Calculated properties

CaF2-type nickel disilicide (111) surface, thickness t = 9.3 Å
functional: r2SCAN
electron work function: 4.60 eV
expt.: NiSi2 (Fm-3m): work function 5.03 eV

D019 SnTi3 (0001) surface, thickness t = 4.7 Å
functional: PW91
computed band-gap energy: 0.00 eV

Bi3SbSeTe5 in Cm, sheet, 1 layer
functional: r2SCAN+D3(BJ)
remark: doubtful: it includes the strain energy of another functional's geometry
enthalpy of formation: -0.19 eV atom⁻¹

AlSb (aluminum antimonide), P replacing Sb, 1 out of 16
functional: PBE
substitutional energy: -0.57 eV

Rh in Fm-3m
functional: PBEsol
density of states N(E) averaged over approximately E_F ± 0.2 eV: 1.312 states/eV per atom
⟨v_F⟩: 6.108 10⁵ m/s

ordered Zr0.75Ti0.25O2 in #42, F replacing O (3-fold site), 1 out of 16
functional: PBE
remark: doubtful: it relaxed to a cell whose proportions differ from the given one's by over 8%
substitutional energy: 0.35 eV

ordered Ge0.25Si0.75 (11-20) surface in #160, H-capped slab of thickness 5.9 Å
functional: BLYP
remark: doubtful: it includes the strain energy of another functional's geometry
excess energy per unit surface area vs. the bulk and free H2 molecules: -0.030 J m-2

Ni2Fe3Mn in #123
functional: PET-OMat-S (machine-learned potential)
Hill shear modulus: 86.63 GPa
Young's modulus E in the Hill approximation: 215.9 GPa
elastic constant C11: 298.7 GPa
elastic constant C12: 3.74 GPa
elastic constant C13: 114.2 GPa
elastic constant C33: 217.5 GPa

NiSi in Pmmn, (100) surface, 10.4 Å film
functional: PBEsol
electron work function: 4.75 eV
expt.: NiSi (Pnma): work function 4.82 eV

AlPt (110) surface in #123, thickness t = 9.0 Å
functional: PBEsol
density of states N(E) averaged over approximately E_F ± 0.2 eV: 0.313 states/eV per atom

ordered WSe1.5Te0.5 in #164, I replacing Se (site 1 of 3), 1 out of 18
functional: HSE06
remark: doubtful
total spin moment m_s of the cell: 0.499 μ_B
max. atomic spin moment m_s: 0.092 μ_B

Ni3Co in #139, neutral vacancy on the Ni sublattice (site 2 of 2), 32 atoms/cell
functional: PBEsol
mean outward NN displacement Δr around the defect: -0.027 angstrom
maximum change in position of a host atom: 0.030 angstrom

CoAl3 (111) surface in #221, thickness t = 4.3 Å
functional: MEAM (force field)
surface energy γ: 1.10 J m-2

ordered AlSb0.5P0.5 in #115, neutral vacancy on the P sublattice, 32 atoms/cell
functional: PBE
mean outward NN displacement Δr around the defect: -0.252 angstrom
maximum change in position of a host atom: 0.507 angstrom

WZ aluminum arsenide, neutral Al on the As site, 36 atoms/cell
functional: r2SCAN
total spin moment m_s of the cell: 1.999 μ_B
max. atomic spin moment m_s: 0.177 μ_B

CsICl2 in R-3m, neutral Cl interstitial, 32-atom cell
functional: HSE06@PBE
remark: doubtful
computed maximum gap around the Fermi energy: 1.341 eV

YAl3F12 in Im-3m
functional: r2SCAN
average volume per atom: 13.8 Å³ per atom

rutile-type chromium dioxide
functional: PBEsol
lattice parameter a: 4.397 angstrom
length of lattice vector c: 2.890 angstrom
density ρ: 4.994 g/cc
average nearest-neighbour interatomic distance: 1.886 angstrom
shortest nearest-neighbor distance: 1.886 angstrom
expt.: a = 4.42, c = 2.916 Å (powder XRD), density 4.9 g/cm³

NiCu2 in C2/m, (100) surface, 15.2 Å film
functional: SevenNet-l3i5 (machine-learned potential)
surface energy γ: 2.00 J m-2

SnGeSi4 in #44, neutral vacancy on the Si sublattice (next to 2 Si and 2 Sn), relative to the pure elements, supercell of 30 atoms
functional: PBE
ΔE_f: 1.42 eV

RuWNb2N3 (100) surface in #44, thickness t = 8.4 Å
functional: PBEsol
electron work function: 3.73 eV

HfTiSi2 in Pmc21, (010) surface, 5.1 Å film
functional: PBEsol
density of states N(E) averaged over approximately E_F ± 0.2 eV: 1.064 states/eV per atom

InKTe2 in #140, Zn replacing In, 1 out of 8
functional: MACE-MPA-0 (machine-learned potential)
substitutional energy: 0.65 eV

1T-SnSSe, sheet, 1-layer
functional: PBE+D3(BJ)
cleavage energy E_cl: 0.34 J m-2

InSb2S4Cl in #12, sheet, number of layers: 2
functional: r2SCAN+D3(BJ)
ionization energy: 6.11 eV

GaAlAg2Te4 in #82
functional: PBEsol
electron band mass: 0.07 mₑ

ZnBa2TeO6 in #225
functional: PBEsol+U
average volume per atom: 13.2 Å³ per atom

InGaZnO4 (IGZO) in #160, neutral interstitial In, biaxially strained by +0.8% in the (0001) plane (ordered-cell indices), supercell of 28 atoms, chemical potentials of the pure elements
functional: MACE-MPA-0 (machine-learned potential)
ΔE_f: 4.80 eV

Hf3S4Se2 in P-3m1, neutral Cu interstitial, 36-atom cell, from the pure elements
functional: LDA
remark: doubtful: it includes the strain energy of another functional's geometry
ΔE_f: -0.02 eV

GeSi5 (100) surface in #119, H-capped slab of thickness 7.8 Å
functional: HSE06@PBE
computed band-gap energy: 1.90 eV

Cu2O in Pn-3m, (111) surface, 9.8 Å film
functional: PBEsol
conduction band minimum below the vacuum level: 4.28 eV
expt.: Cu2O (cuprite, Pn-3m): electron affinity 3.1 eV (300 K, approximate value)

NiPtGeSi in #31
functional: SevenNet-l3i5 (machine-learned potential)
average volume per atom: 14.6 Å³ per atom